crystal & symmetry & measured & functional & result \\
\hline
natrolite (Na2Al2Si3O10·2H2O) & - & refractive index = 1.48 (natrolite, at 589 nm, single value), refractive index = 1.48 (natrolite, at 589 nm) & r²SCAN & na 1.479; nb 1.482; refractive index nc (E ∥ c) 1.491 \\
Pr2Be2GeO7 & P-421m & - & r²SCAN & ordinary refractive index 1.921; refractive index nc (E ∥ c) 1.875 \\
Sr4OI6 & P6_3mc & - & r²SCAN & ordinary refractive index 1.979; refractive index nc (E ∥ c) 1.980 \\
SeO2 & P2_12_12_1 & SeO2 (P42/mbc): refractive index = 1.76 (at 589 nm, in the basal plane), refractive index = 1.76 (at 589 nm) & r²SCAN & na 2.073; nb 1.824; refractive index nc (E ∥ c) 2.113 \\
Zn(NH3)CO3 & Pna2_1 & - & r²SCAN & na 1.600; nb 1.582; refractive index nc (E ∥ c) 1.513 \\
low-cristobalite AlPO4 & - & AlPO4 (P3221): refractive index = 1.512 (for light of 2,000 nm polarised along c, by minimum deviation in a prism, on a single crystal); AlPO4 (rhombohedral): refractive index = 1.5247 (single crystal, at 589 nm, in the basal plane, 298 K) & r²SCAN & na 1.466; nb 1.466; refractive index nc (E ∥ c) 1.463 \\
BaBiO2(NO3) & Cm & - & r²SCAN & index of refraction (polarization at polar angle 1° from z, azimuth 180° from x) 1.797; nb 1.812; na 1.907 \\
Al2GeS & I-42d & - & r²SCAN & ordinary refractive index 2.953; refractive index nc (E ∥ c) 3.045 \\
Sr2Ag2SeSF2 & P4mm & - & r²SCAN & ordinary refractive index 2.291; refractive index nc (E ∥ c) 2.043 \\
Mg2ZnS3 & Cc & - & r²SCAN & nb 2.056; index of refraction (polarization at polar angle 64° from z, azimuth 0° from x) 2.057; index of refraction (polarization at polar angle 26° from z, azimuth 180° from x) 2.066 \\
AgGaGeSe4 & I-4 & - & r²SCAN & ordinary refractive index 2.684; refractive index nc (E ∥ c) 2.707 \\
MgZn3Se4 & I-42m & - & r²SCAN & ordinary refractive index 2.401; refractive index nc (E ∥ c) 2.398 \\
V2WO8 & Cm & - & r²SCAN & index of refraction (polarization at polar angle 4° from z, azimuth 180° from x) 1.988; nb 2.422; index of refraction (polarization at polar angle 86° from z, azimuth 0° from x) 2.512 \\
Bi3(TeO6)(BO3) & P63 & - & r²SCAN & ordinary refractive index 2.178; refractive index nc (E ∥ c) 2.181 \\
SrLaSbTe & R3m & - & r2SCAN and r2SCAN+rVV10 & ordinary refractive index 3.075; refractive index nc (E ∥ c) 2.864 \\
Pr4O4(PO4)Cl & Pmn2_1 & - & r²SCAN & na 1.854; nb 1.944; refractive index nc (E ∥ c) 1.949 \\